{"formula": "Ag1 Pt1 S3 Sb1", "sg": "P212121, #19", "xc": "r2SCAN+rVV10", "ΔE_f [eV atom⁻¹]": -0.3}
{"formula": "Ca-Pd-Sn compound CaPd6Sn4", "sg": "R-3m, #166", "xc": "r2SCAN+rVV10", "ΔE_f [eV atom⁻¹]": -0.6}
{"formula": "Bi2ZnFe2O8(OH)2", "sg": "P21/c", "xc": "r2SCAN+U", "ΔE_f [eV atom⁻¹]": -1.2}
{"formula": "Na6MgO4", "sg": "P63mc", "xc": "r2SCAN+rVV10", "ΔE_f [eV atom⁻¹]": -1.7}
{"formula": "rock-salt strontium polonide", "xc": "DFT-HSE06", "ΔE_f [eV atom⁻¹]": -1.7}
{"formula": "BaCdGa4O8", "sg": "Imm2", "xc": "r2SCANh", "ΔE_f [eV atom⁻¹]": -2.2}
{"formula": "Mn2InMo3Se8 (manganese indium molybdenum selenide)", "sg": "R-3m, #166", "xc": "DFT-r2SCAN", "ΔE_f [eV atom⁻¹]": -0.6}
{"formula": "Bi1 Sb1 Te3", "sg": "R-3m, #166", "xc": "rev-vdW-DF2", "ΔE_f [eV atom⁻¹]": -0.2}
{"formula": "K3PaO4 (potassium protactinium oxide)", "sg": "Cmmm, #65", "xc": "DFT-HSE06", "ΔE_f [eV atom⁻¹]": -2.5}
{"formula": "Sc-Mg-Hf compound Sc2MgHf", "sg": "P4/mmm, #123", "xc": "DFT-r2SCAN", "ΔE_f [eV atom⁻¹]": 0.0}
{"formula": "Ge2 O3 Sr1", "sg": "Cmcm, #63", "xc": "r2SCAN+rVV10", "ΔE_f [eV atom⁻¹]": -1.9}
{"formula": "B1 K1 Mg1 O3", "sg": "P213, #198", "xc": "DFT-r2SCAN", "ΔE_f [eV atom⁻¹]": -2.6}
{"formula": "Y3Ag2", "sg": "P4/mbm", "case": "no spin", "xc": "r2SCAN+rVV10", "ΔE_f [eV atom⁻¹]": -0.2}
{"formula": "Nb2Pd3Se8 (niobium palladium selenide)", "sg": "Pbam, #55", "xc": "DFT-r2SCAN", "ΔE_f [eV atom⁻¹]": -0.7}
{"formula": "Cd3 S2 Te1", "sg": "Fdd2, #43", "xc": "r2SCAN+rVV10", "ΔE_f [eV atom⁻¹]": -0.7}
{"formula": "Mg9V10O24 (magnesium vanadium oxide)", "sg": "P-1, #2", "xc": "r2SCAN+U", "ΔE_f [eV atom⁻¹]": -2.7}
{"formula": "Sr-In compound Sr2In3", "sg": "Fdd2, #43", "xc": "DFT-r2SCAN", "ΔE_f [eV atom⁻¹]": -0.6}
{"formula": "Be1 Ge1 P2", "sg": "I-42d, #122", "xc": "DFT-r2SCAN", "ΔE_f [eV atom⁻¹]": -0.3}
{"formula": "Hf3GaO (hafnium gallium oxide)", "sg": "Cmcm, #63", "xc": "DFT-r2SCAN", "ΔE_f [eV atom⁻¹]": -1.4}
{"formula": "Tl-Sn-Bi compound Tl3Sn2Bi4", "sg": "Cccm, #66", "xc": "r2SCAN+rVV10", "ΔE_f [eV atom⁻¹]": 0.0}
{"formula": "Cu1 S1 Sb1", "sg": "Pmn21, #31", "xc": "DFT-r2SCAN", "ΔE_f [eV atom⁻¹]": -0.1}
{"formula": "La-Co-Ag compound La2CoAg", "sg": "P21/m, #11", "xc": "r2SCAN+rVV10", "ΔE_f [eV atom⁻¹]": -0.1}
{"formula": "LiNbO3-type MgTiO3", "sg": "R3c", "expt.": "MgTiO3 (R-3): formation enthalpy -1570 kJ/mol (298 K, Kubaschewski's thermochemical tables)", "xc": "DFT-r2SCAN", "ΔE_f [eV atom⁻¹]": -3.2}
{"formula": "Cd2TeSe", "sg": "R3m", "xc": "r2SCAN+rVV10", "ΔE_f [eV atom⁻¹]": -0.6}
{"formula": "ordered TlSe0.5S0.5", "sg": "Fmmm, #69", "xc": "DFT-r2SCAN", "ΔE_f [eV atom⁻¹]": -0.3}
{"formula": "Fe5GaAl2", "sg": "P4/mmm", "xc": "DFT-r2SCAN", "ΔE_f [eV atom⁻¹]": -0.1}
{"formula": "trigonal Bi2Ge2Te5", "expt.": "formation enthalpy -210 kJ/mol (powder, 298 K, EMF of concentration cells)", "xc": "rev-vdW-DF2", "ΔE_f [eV atom⁻¹]": -0.2}
{"formula": "Ag-Ga compound Ag5Ga", "sg": "C2/m, #12", "xc": "DFT-r2SCAN", "ΔE_f [eV atom⁻¹]": 0.0}
{"formula": "ordered Hf0.25Zr0.75N", "sg": "P-3m1, #164", "xc": "DFT-r2SCAN", "ΔE_f [eV atom⁻¹]": -2.0}
{"formula": "ordered Rb0.25Na0.75Ag2", "sg": "P3m1, #156", "xc": "DFT-r2SCAN", "ΔE_f [eV atom⁻¹]": 0.0}
{"formula": "hexagonal perovskite Ba3MgRu2O9", "xc": "DFT-r2SCAN", "ΔE_f [eV atom⁻¹]": -2.3}
{"formula": "rock-salt BaSe", "sg": "Fm-3m", "expt.": "formation enthalpy -89 kcal/mol, or -1.93 eV/atom (298.15 K)", "xc": "r2SCAN+rVV10", "ΔE_f [eV atom⁻¹]": -2.4}